Calculated properties

Formula & Symmetry & Case & Method & Remark & Result & experiment \\
\hline
Sc2Fe3Ir & R-3m & - & PBEsol+DMFT & - & highest long-lived on-site d-electron moment in the paramagnetic (PM) phase 1.086 Bohr magnetons; highest instantaneous on-site magnetic moment of the d electrons 2.058 Bohr magnetons & - \\
Ag2PdF4 & P21/c & - & PBEsol & doubtful & CBM effective mass 1.57 m0 & - \\
PdNi5 & P-3m1 & - & HSE06 & doubtful & heat of formation -0.13 eV/atom & - \\
Zr4NiCu & P4/mcc & (101) surface, 8.0 Å film & HISS+SOC & - & theoretical energy band gap 0.00 eV & - \\
UPt3(0001) surface & P63/mmc & film 7.4 angstroms in thickness & HISS & - & theoretical energy band gap 0.00 eV & bulk UPt3 (P63/mmc): band gap = 0 eV (a metal, no gap) \\
LaCN2F(1 0 0) surface & Cmcm & film 3.8 angstroms in thickness & r2SCAN & - & theoretical smallest valence-to-conduction band gap at the same k-point 3.750 eV & - \\
Pd7Au & Fm-3m & lithium substituting for palladium (next to 2 Au and 10 Pd), 1 out of 28 & PBEsol & - & DOS within ~0.4 eV of EF 1.450 states/eV per atom & - \\
Si3C2 & Imm2 & - & AM05 & - & DOS within ~0.4 eV of EF 0.089 states/eV per atom & - \\
phosphorus (P) & Amm2 & neutral phosphorus vacancy (site 3 of 4), supercell of 24 atoms & GW (G0W0@r2SCAN) & - & theoretical max. energy gap near EF 0.671 eV; theoretical electronic gap between occupied and empty levels 0.480 eV & undoped P (black phosphorus (orthorhombic), Cmce): band gap = 0.33 eV (4.4 K, scanning tunneling spectroscopy) \\
CuAgIrBr6 & R3 & - & SevenNet-0 (machine-learned potential) & doubtful: it includes the strain energy of another functional's geometry & mixing energy relative to Ag2IrBr6 and Cu2IrBr6 in the R-3 structure 3.062 meV atom⁻¹ & - \\
Mn5Fe & Cmmm & - & r2SCAN & doubtful: it includes the strain energy of another functional's geometry & heat of formation 0.33 eV/atom & - \\
K2PdS2(1 0 0) surface & Immm & film 5.4 angstroms in thickness & PBEsol+DMFT & - & highest long-lived on-site d-electron moment in the paramagnetic (PM) phase 0.229 Bohr magnetons; highest instantaneous on-site magnetic moment of the d electrons 0.736 Bohr magnetons & - \\
NaY3SiS7 & P63 & neutral Si interstitial, 24-atom cell, from the pure elements & SCAN & doubtful: it includes the strain energy of another functional's geometry & formation energy E_f 3.88 eV & - \\
WMoSi2 & P4mm & (110) surface, 11.2 Å film & HSEsol & - & DOS within ~0.2 eV of EF 0.387 states/eV per atom & - \\
pyrite-type palladium pernitride(1 1 0) surface & - & film 5.1 angstroms in thickness & MACE-MPA-0 (machine-learned potential) & - & surface energy σ -0.95 J m⁻² & - \\
MgSc5Ir4(1 0 1) surface & P4/mmm & film 12.3 angstroms in thickness & HSEsol & - & work function Φ 3.62 eV & - \\
CsAlSe2(1 0 0) surface & C2/c & film 10.6 angstroms in thickness & r2SCAN & - & surface energy σ 0.22 J m⁻² & - \\
ordered Hg0.5Zn0.5Se & P-4m2 & neutral oxygen at an interstitial site, supercell of 32 atoms & HSE06 & - & largest host-atom relaxation distance 0.573 angstrom & - \\
Hf4MoGe3 & I4/mcm & - & PBEsol & - & elastic stiffness coefficient c33 285.9 GPa; elastic stiffness coefficient c44 45.99 GPa; Poisson's ratio (Voigt–Reuss–Hill average) 0.300; isotropic aggregate VP 4.624 km s⁻¹; transverse wave speed cT in a polycrystalline solid 2.471 km s⁻¹; elastic-constant Debye temperature TD 316.4 K & - \\
ScIr2NiB & P4/mmm & neutral Ni-on-Sc antisite, 30-atom cell & r2SCAN & - & net spin magnetization integrated over the cell 2.522 Bohr magnetons; largest atomic spin magnetic moment 1.439 Bohr magnetons & - \\
Nb3MoCo8 & P3m1 & copper substituting for cobalt (site 4 of 4), 12.5% Cu doping & HSE06 & - & DOS within ~0.4 eV of EF 0.467 states/eV per atom; spin polarisation near the Fermi level 0.33 %; net spin magnetization integrated over the cell 16.83 Bohr magnetons; largest atomic spin magnetic moment 2.235 Bohr magnetons & - \\
Sr2MgS3 & P-3m1 & (10-10) surface, 14.0 Å film & r2SCAN+D3(BJ) & - & theoretical energy band gap 1.99 eV & - \\
sodium antimony disulfide (NaSbS2) & C2/m & - & optB88-vdW & - & atomic volume 23.0 Å3/atom & NaSbS2 (P-1): volume = 23.95 Å³/atom (diffraction) \\
Ba5Sb4 & P21/c & lead substituting for antimony (7-fold site), 1 out of 16 & HSE06 & doubtful: differences from other cells or methods may come from unequal k-meshes, smearings or other settings & largest atomic spin magnetic moment 0.409 Bohr magnetons & - \\
MnAu4Al2 & I4/mmm & - & PBEsol & - & DOS within ~0.4 eV of EF 0.434 states/eV per atom; largest atomic spin magnetic moment 3.492 Bohr magnetons & - \\
Sr2PdGa3 & P-6m2 & neutral palladium interstitial, supercell of 24 atoms & PBEsol & - & DOS within ~0.4 eV of EF 0.550 states/eV per atom & - \\
Ta3MoC2 & P3m1 & neutral tantalum vacancy (site 2 of 3), 24-atom simulation cell, with respect to the elemental phases & PBEsol & - & formation energy E_f 5.05 eV & - \\
ScHfP2(1 1 0) surface & I41/amd & film 5.5 angstroms in thickness & PBEsol & - & surface energy σ 1.85 J m⁻² & - \\
Sc2S3 & R-3c & (10-10) surface, 5.5 Å film & r2SCAN+rVV10 & - & surface energy σ 1.06 J m⁻² & - \\
CaInBr3 & - & thin (010)-oriented layer, ca. 14 Å thick, outermost indium exchanged for thallium & HISS+SOC & - & conduction band minimum below the vacuum level 2.64 eV & - \\
SrCa3FePtO8 & Amm2 & - & HSE06 & - & magnetic moment per atom 0.29 Bohr magnetons per atom & - \\
TiCoAl4 & - & thin (010)-oriented layer, ca. 10 Å thick, in the ordered crystal's own setting, outermost Al sites occupied by Pt & r2SCAN & - & DOS within ~0.2 eV of EF 0.658 states/eV per atom & - \\